When trigonal WTiS2Se2 in P3m1 is calculated with r2SCAN+D3(BJ), the volume per atom is 19.8 A^3/atom.

We ran r2SCAN on Pt5FeZn4 in P4/mmm and found that its volume per atom is 14.2 A^3/atom.

When tetragonal HfPd5Al4 in P4/mmm is calculated with HSE03, the volume per atom is 15.0 A^3/atom.

We ran r2SCAN on tetragonal NbRh4Al5 in P4/mmm and found that its volume per atom is 13.9 A^3/atom.

When tetragonal CaScPb6 in P4/mmm is calculated with N12, the volume per atom is 28.1 A^3/atom.

We ran PBEsol on K2TaBiSe6 in R3 (remark: doubtful: the cells may differ in a second way, such as a distortion that only some of them made, so their differences needn't come from the stated change) and found that its volume per atom is 28.7 A^3/atom.

When orthorhombic SrPd2AsP3 in Imm2 ((010) biaxial strain, ε = -0.8%) is calculated with LDA, the volume per atom is 19.4 A^3/atom.

When tetragonal CoSnF6 in I4/m (ferromagnetic order) is calculated with PBEsol, the volume per atom is 14.9 A^3/atom. When CoSnF6 (R-3) is measured, the volume is 13.65 Å³/atom (diffraction).

We ran r2SCAN on triclinic HfTi3CN2 in P1 (uniaxially strained by -2.4% along [100]) and found that its volume per atom is 11.5 A^3/atom.

We ran LDA on tetragonal Fe2NiPd in P4/mmm and found that its volume per atom is 11.6 A^3/atom.

We ran r2SCAN on orthorhombic In3GaP2As2 in Amm2 and found that its volume per atom is 25.6 A^3/atom.

When LaNiO2 in P4/mmm (+0.8% uniaxial strain along [001]) is calculated with optPBE-vdW (remark: doubtful), the volume per atom is 13.4 A^3/atom.